Simulation summary

DFT-LDA run on CuGaAsCl (Cc), +0.75% uniaxial strain along [010] finished: computed smallest direct gap = 0.409 eV
DFT-LDA run on strontium cadmium oxide (SrCdO2) (R-3m, #166) (remark: doubtful) finished: hole mass (harmonic mean over directions) = 0.938 m_e, shear modulus (Hill average) = 47.15 GPa, Young's modulus (Hill average) = 126.0 GPa, Poisson's ratio (Hill average) = 0.336, longitudinal speed of sound in a polycrystal = 5.309 km/s, transverse speed of sound in a polycrystal = 2.639 km/s
DFT (PBEsol) run on barium strontium iridium oxide (Ba2SrIrO6) (Fm-3m, #225), under uniaxial strain of -3% in the [001] direction, other dimensions fixed (remark: not the ground state) finished: mean distance to the nearest neighbour = 2.155 Å, shortest distance from Sr to its first shell of neighbours = 2.247 Å, longest distance from Sr to its first shell of neighbours = 2.332 Å
DFT (PBEsol) run on C5 Ge1 Si6 (P3m1, #156), under 4.5 GPa finished: lattice constant a = 3.032 Å, lattice constant c = 17.38 Å, density = 3.613 g/cm³, mean distance to the nearest neighbour = 1.916 Å
DFT (PBEsol) run on scandium indium aluminum nitride (Sc3InAl2N6) (P4mm, #99) (remark: doubtful) finished: hole mass (harmonic mean over directions) = 0.561 m_e
r2SCAN+SOC run on thorium silicide (Th3Si2) (P4/mbm, #127), under biaxial strain of -2% in the (100) plane finished: density of states within about 0.2 eV of the Fermi level = 0.723 states/eV per atom
DFT (PBEsol) run on niobium phosphide (NbP) (I41md, #109), under 2.5 GPa finished: change in volume = -1.242 %
EAM (force field) run on 4H-Ag (P63/mmc) finished: volume = 17.1 Å³/atom [expt.: volume = 18.04 Å³/atom (diffraction)]
DFT (PBE) run on Co-Ag-Cu compound CoAg2Cu (Ama2, #40), under uniaxial strain of +2% in the [010] direction, other dimensions fixed finished: magnetic moment = 0.39 μB/atom
PBE+U run on Mn1 O7 P2 Pd1 (C2/c, #15) finished: computed gap between filled and empty bands at the mesh's k-points, which can be wider than the band gap (0 if under 0.1 eV) = 1.40 eV
MACE-MPA-0+D3(BJ) (machine-learned potential) run on T2-MgAl2C2, +2.4% biaxial strain in (0001), no Poisson relaxation finished: energy relative to the unstrained cell = 17.33 meV/atom, mean in-plane stress, positive in tension = 9.638 GPa
PET-MAD-S 1.6 (machine-learned potential) run on paraelectric LiNbO3 (R-3c, #167), under biaxial strain of -1% in the (0001) plane finished: energy relative to the unstrained cell = 1.858 meV/atom, mean in-plane stress, positive in tension = -2.862 GPa
GFN1-xTB (tight binding) run on ordered Sn0.25Si0.75 (R3m, #160), +0.5% [11-20] uniaxial strain finished: energy relative to the unstrained cell = 0.164 meV/atom, uniaxial stress, positive in tension = 0.434 GPa
MACE-MPA-0 (machine-learned potential) run on Cd-Au compound Cd2Au (I4/mcm, #140) finished: volume = 21.7 Å³/atom
DFT (PBEsol) run on YGa2AlN4 (Pm), -1.6% biaxial strain in the (001) plane finished: longest distance from Y to its first shell of neighbours = 2.280 Å, strain normal to the (001) plane = 1.411 %
DFT (PBEsol) run on zirconium manganese silicide (Zr3Mn8Si) (P3m1, #156), +1.2% [0001] uniaxial strain finished: magnetic moment = 0.04 μB/atom
r2SCAN meta-GGA run on magnesium niobium vanadium oxide (Mg2Nb2VO8) (C2/c, #15) finished: magnetic moment = 0.00 μB/atom
rev-vdW-DF2 run on tungsten sulfide (WS2), isolated sheet, cell parameters taken from WSe2 finished: lowest optical phonon at the zone centre (negative if imaginary) = 277.5 cm⁻¹
DFT (PBE) run on ordered Ge0.5Si0.5O2 (C2/m, #12), under 1.5 GPa finished: electron effective mass = 0.36 m_e
DFT (PBEsol) run on wurtzite InN (P63mc, #186), +1.2% shear, axes [0001] and [1-100] finished: mean distance to the nearest neighbour = 2.156 Å, shortest distance from In to its first shell of neighbours = 2.156 Å, longest distance from In to its first shell of neighbours = 2.166 Å
EAM (force field) run on ordered W0.25Mo0.75 (Cmmm, #65), -4.5% [010] uniaxial strain (remark: without LO-TO splitting) finished: highest zone-center phonon = 271 cm-1
RPBE run on HfZr3 (P-6m2) finished: density of states within about 0.2 eV of the Fermi level = 0.975 states/eV per atom, mean Fermi velocity = 3.045 10⁵ m/s
WC run on Ag-Co-Sn compound Ag2CoSn (Pm, #6), without spin polarization (remark: doubtful: it includes the strain energy of another functional's geometry) finished: energy relative to the ferromagnetic start = 78.23 meV per Co atom
DFT (PBE) run on cesium thallium chloride (CsTlCl3) (Fm-3m, #225) finished: hole mass (harmonic mean over directions) = 0.602 m_e